Calculated properties

Compound, Symmetry, System, Theory, Result, experimental value
Li4Si3(BF4)4F12, R3, -, r2SCAN meta-GGA, magnetic moment 0.00 Bohr magnetons per atom, -
MoTe, R-3, -, r2SCAN+rVV10, cell volume per atom 26.6 A^3/atom, -
Ba2Zn3Se5, Cmc2_1, -, r2SCAN meta-GGA, ΔEf -1.37 eV per atom, -
YC (yttrium monocarbide), I4/mmm, -, r2SCAN+rVV10, cell volume per atom 17.6 A^3/atom, -
Ag3RuCl6, P6_3/m, -, r2SCAN+rVV10, crystal density 4.94 g cm⁻³; cohesion energy 3.12 eV per atom, -
Sb4Te2S, R-3m, (0001)-oriented surface, r2SCAN+rVV10, surface energy per unit area 0.18 J/m², -
Sr3MnO5, P4/mmm, -, r2SCAN+U, cell volume per atom 13.9 A^3/atom, -
La4NiSb5, P4/nmm, no spin, r2SCAN+rVV10, crystal density 6.61 g cm⁻³; cohesion energy 4.80 eV per atom; total density of states (TDOS) at EF 0.21 per eV per atom, -
Zn3FeO4, Pm, -, r2SCAN+U, cell volume per atom 12.0 A^3/atom, -
W2Te3, Cm, -, r2SCAN+rVV10, cell volume per atom 25.1 A^3/atom, -
LaNbS4, P-1, -, r2SCAN+rVV10, maximum on-site magnetic moment 0.28 μ_B; μ0M 0.00 T; magnitude of the spin polarization at the Fermi level 14 %; energy of the lowest non-ferromagnetic order relative to the ferromagnetic state -8 meV per magnetic atom, -
CuO (cupric oxide), C2/c, -, HSE06 hybrid DFT, cell volume per atom 9.7 A^3/atom, CuO (Cc): volume = 10.19 Å³/atom (diffraction)